Calculated properties

- ordered Ge$_{1.5}$Si$_{1.5}$N$_4$ [R3]: HSE06@PBE computed direct band gap 4.822 eV
- HfSe$_2$, 2D sheet: HSE06 computed direct band gap 2.238 eV
- K$_2$Na$_3$Ag$_3$Se$_4$ [Cm], +2% (001) biaxial strain: HSE06@PBE computed direct band gap 1.818 eV
- GeBiSbTe4, 2D slab, +3% in-plane biaxial strain: GLLB-SC computed direct band gap 0.720 eV
- K$_2$CuSb [Cmcm], +1% (001) biaxial strain: r2SCAN computed direct band gap 1.515 eV
- TiO$_2$(B), +0.8% (001) biaxial strain: PBEsol computed direct band gap 2.936 eV; vs experimental value: unstrained TiO2 (anatase, I41/amd): smallest direct gap 3.5 eV
- BiAlO$_3$ [I4/mcm]: HSE06@PBE computed direct band gap 2.768 eV
- YNbO$_4$ [P2$_1$/c]: PBE0@PBE computed direct band gap 4.787 eV; vs experimental value: YNbO4 (C2/c): optical gap 4.1 eV (absorbance spectrum)
- chalcopyrite MgSiP2 [I-42d]: HSE06@PBE computed direct band gap 1.935 eV; vs experimental value: band gap 2.03 eV (chalcopyrite, 298 K, pseudodirect, E perpendicular to c, photoconductivity)
- TiS2, sheet, on the lattice of HfS2: HSE06 computed direct band gap 1.442 eV
- ordered In$_{0.5}$Ga$_{0.5}$P$_{0.5}$As$_{0.5}$ [Pmm2]: TPSS computed direct band gap 0.462 eV
- t-HfO$_2$: GW (G₀W₀@LDA) computed direct band gap 6.597 eV; vs experimental value: HfO2 (monoclinic, P21/c): smallest direct gap 5.61 eV (powder, 300 K, diffuse reflectance)
- GaAlO$_3$ [R3c]: PBE0@PBE computed direct band gap 6.509 eV; vs experimental value: GaAlO3 (alloy, R-3c): band gap 6.45 eV (film, XPS energy-loss onset)
- SiGe [Pm], +1% biaxial strain in the (001) plane: HSE06@PBE computed direct band gap 0.816 eV
- TiSiC2 [P63mc]: r2SCAN computed direct band gap 1.198 eV
- ordered GaP$_{0.5}$Sb$_{0.5}$ [P$\bar{4}$m2]: r2SCAN+rVV10 computed direct band gap 0.457 eV
- cubic CaTiO$_3$ [Pm$\bar{3}$m], under biaxial strain of +2% in the (001) plane, other dimensions fixed: r2SCAN computed direct band gap 2.698 eV; vs experimental value: unstrained CaTiO3 (orthorhombic perovskite, Pnma): smallest direct gap 3.5 eV (Gamma-Gamma, approximate)
- PtSe$_2$, 2D sheet: GFN1-xTB (tight binding) computed direct band gap 1.243 eV
- ordered GaTe$_{0.5}$Se$_{0.5}$ [P6$_3$mc], -3% (0001) biaxial strain: PBE+D3(BJ) computed direct band gap 0.883 eV; vs experimental value: GaTe0.5Se0.5 (alloy, monoclinic, C2/m): band gap 1.8 eV (nanostructure, photoluminescence)
- TaSbO5 [Pmc21]: r2SCANh computed direct band gap 2.108 eV
- ordered CdS$_{0.75}$Se$_{0.25}$ [Pm]: r2SCAN computed direct band gap 1.380 eV
- Sc$_2$YAlN$_4$ [Cm], at the lattice parameters of Sc$_2$AlInN$_4$: r2SCAN+D3(BJ)-ATM computed direct band gap 1.597 eV
- HfSeTe, 2D sheet: HSE06 computed direct band gap 1.414 eV
- CuTaS3 [Pnma], +1% biaxial strain in the (001) plane: HSE06 computed direct band gap 1.144 eV; vs experimental value: CuTaS3 (Pnma): optical gap 1.0 eV (roughly, at an unstated temperature, by diffuse reflectance, on a powder)